First-principles data

formula & space group & system & theory & result & measured \\
\hline
NaMnO$_{2}$ (sodium manganese dioxide) & No. 2 & (001) plane strained biaxially by -3.6%, remaining dimensions unchanged & PBE+U & net spin moment 0.0 μB/atom & - \\
ordered Mg$_{0.375}$Cd$_{0.5}$Hg$_{0.125}$Se & No. 6 & biaxially strained by +1% in the (010) plane & revPBE+D3 & harmonic mean of the directional hole effective masses 0.333 m_e; E$_{strain}$ 0.820 meV/atom; average in-plane stress (tensile positive) 0.498 GPa & - \\
PtSnRb$_{4}$Br$_{12}$ & No. 164 & - & HSE06 & calculated direct band gap 2.439 eV & - \\
BiSb$_{3}$Se$_{6}$ & - & two-dimensional crystal, under an in-plane biaxial strain of +2.25% & PBEsol & average nearest-neighbor distance 2.810 Å; vertical distance between the top and bottom atoms 6.742 Å; minimum distance from Sb to its nearest neighbors 2.716 Å; maximum first-shell bond length around antimony 3.087 Å & - \\
Al$_{3}$B$_{5}$N$_{4}$P$_{4}$ & No. 8 & -1.5% [100] uniaxial strain & PBE+D3(BJ) & maximum first-shell bond length around aluminum 2.390 Å; mean ε$_{trans}$ 0.255 % & - \\
In$_{3}$ScO$_{6}$ & No. 155 & ordered R32 structure with 50% unlike-atom pairs & SevenNet-l3i5+D3(BJ) (machine-learned potential) & E$_{f}$ -2.1 eV per atom & - \\
LuIn3 & Pm-3m & - & LDA & lattice parameter a 4.468 Å; mass density 9.671 g/cm³; average nearest-neighbor distance 3.159 Å & a = 4.553 Å (diffraction) \\
AlFeY$_{2}$O$_{6}$ & No. 225 & P = 20 GPa & PBE & lattice parameter a 7.246 Å; mass density 6.227 g/cm³; average nearest-neighbor distance 1.954 Å & - \\